Calculated properties

GeO2 (C2) by r²SCAN => cell length a 5.175 Å, unit-cell edge length b 8.783 Å, lattice constant c 8.564 Å, ρ 3.577 g/cm3, mean NN distance 1.741 Å, angle β between the conventional lattice vectors a and c 93.31 deg [experiment: GeO2 (amorphous): density = 3.64 g/cm³]
AlB2-type YSi2, +3.6% uniaxial strain along [1-100] by HSE06 (remark: without LO-TO splitting) => maximum zone-center phonon frequency (no LO-TO splitting) 469 cm-1
TaNbSi2C4 (P3m1) by r²SCAN => lowest optical-branch frequency at the BZ center (negative for an imaginary mode) 71.91 cm-1
Ca2Ga2Al2Se3S5 (P1) by DD-r2SCANH => calculated energy band gap 3.0 eV
Ba2CaSiO (C2/m) by PET-OMAD-S (machine-learned potential) => G_VRH 27.21 GPa, Hill-averaged Young's modulus 67.25 GPa, highest Gamma-point phonon wavenumber of the calculated cell 332.0 cm-1, ΔE_mix vs. Imma Ca3SiO and Imma Ba3SiO 51.01 meV per atom, Poisson's ratio from the Hill-averaged bulk and shear moduli 0.236, longitudinal sound velocity vl (polycrystalline) 4.199 km s⁻¹
TaNi5 (F-43m), -1.2% uniaxial strain along [111] by PET-MAD-S 1.6 (machine-learned potential) (remark: without LO-TO splitting) => maximum zone-center phonon frequency (no LO-TO splitting) 461 cm-1
In5P4As (Imm2) by LDA => calculated energy band gap 0.3 eV
Mn2FeSn (F-43m) by HSE06 => volume per atom 17 A^3/atom
MgSbS2Cl (C2/m) by mBEEF (remark: doubtful) => CBM effective mass 0.48 m_e
Y3ZnNiCuAl3 (P-6) by PBEsol (remark: without LO-TO splitting) => maximum zone-center phonon frequency (no LO-TO splitting) 292 cm-1
Ti2TaNbGe2 (P-4m2) by PET-MAD-S 1.6 (machine-learned potential) (remark: doubtful: the cell is unstable against strain in DFT) => C11 148.2 GPa, C12 188.6 GPa, C13 62.92 GPa, C33 320.4 GPa, C44 56.93 GPa
Sc4HfZrN4 (C2/m) by TPSS (remark: doubtful: it includes the strain energy of another functional's geometry) => formation energy -1.6 eV atom⁻¹
CaO by AFQMC => volume per atom 14 A^3/atom [experiment: volume = 13.91 Å³/atom (diffraction)]
Zr4GaC2P (P-6m2) by PBEsol => formation energy -1.0 eV atom⁻¹
AgCuSn2 (P4/mmm) by WC => volume per atom 20 A^3/atom
BaTiP2S8 (P-3), +4.5% biaxial strain in the (0001) plane by r²SCAN => E_strained − E_unstrained 22.00 meV per atom, ⟨σ∥⟩ (tension positive) 3.235 GPa
Cs2MgGeCl6 (Fm-3m) by PBEsol => C44 15.57 GPa, Poisson's ratio from the Hill-averaged bulk and shear moduli 0.269, longitudinal sound velocity vl (polycrystalline) 4.046 km s⁻¹, vt (polycrystal) 2.275 km s⁻¹, Debye characteristic temperature from elastic data 250.8 K
stannite Cu2HgSiTe4 (I-42m), +1% biaxial strain in the (110) plane by PET-MAD-S 1.6+D3(BJ) (machine-learned potential) (remark: without LO-TO splitting) => maximum zone-center phonon frequency (no LO-TO splitting) 344 cm-1
RbCsY2Se4 (P-6m2) by r2SCAN+D3(BJ)+SOC => harmonic average of the effective mass of holes over crystal directions 0.619 m_e
K2Li2SnTe4 (Fmm2), +3.6% biaxial strain in the (001) plane by PBEsol (remark: doubtful) => static dielectric constant κ 12
NaIrSSe (R3m) by LDA => volume per atom 19 A^3/atom
HfTaInAl (P4mm) by r²SCAN => ρ 11.03 g/cm3, mean NN distance 2.887 Å, cell length a 2.975 Å, lattice constant c 8.524 Å, mean Ta-site bond distance (CN = 12) 2.962 Å
Rh2AgCu3 (P4/mmm) by r2SCAN+SOC => magnetic moment 0.3 μ_B/atom
ZnN2F2 (C2/m), at 1 GPa by rVV10 => cell length a 5.557 Å, unit-cell edge length b 3.208 Å, ρ 3.219 g/cm3, mean NN distance 1.693 Å, minimum first-shell coordination distance d_min of F 2.085 Å, longest center-to-vertex distance in the F coordination polyhedron 2.086 Å
K2CdSiTe4 (I-42m) by PBEsol (remark: without LO-TO splitting) => maximum zone-center phonon frequency (no LO-TO splitting) 335 cm-1
Cu3Au-type ScIr3 by r²SCAN => volume per atom 15 A^3/atom
TiNbW2N4 (Amm2) by SG4 => volume per atom 10 A^3/atom
Ga3Al3B2As8 (R3m) by r²SCAN => lowest optical-branch frequency at the BZ center (negative for an imaginary mode) 35.95 cm-1, κl,avg (300 K) 20.29 W m⁻¹ K⁻¹, 300 K lattice thermal conductivity (LTC) transverse to the c axis 23.93 W m⁻¹ K⁻¹, c-axis component of the lattice thermal conductivity tensor at room temperature 13.00 W m⁻¹ K⁻¹, isotropic average of the lattice thermal conductivity tensor at room temperature in the absence of isotopic disorder 20.57 W m⁻¹ K⁻¹
YWN3 (R3c), -1% uniaxial strain along [11-20] by PET-OMat-S+D3(BJ) (machine-learned potential) => E_strained − E_unstrained 0.681 meV per atom, uniaxial stress (tension positive) -1.953 GPa
Ti2GeO (R3m) by HSE06 (remark: without LO-TO splitting) => maximum zone-center phonon frequency (no LO-TO splitting) 491 cm-1
SnSe2 (I-42d) by r²SCAN => lowest optical-branch frequency at the BZ center (negative for an imaginary mode) 43.65 cm-1, average high-frequency dielectric constant 6.267, directionally averaged long-wavelength refractive index 2.503 [experiment: SnSe2 (P-3m1): electronic permittivity = 9.4 (along c), refractive index = 3.26 (at 589 nm, middle principal value)]
Al2B4As3Sb3 (P3m1) by PBEsol => lowest optical-branch frequency at the BZ center (negative for an imaginary mode) 48.43 cm-1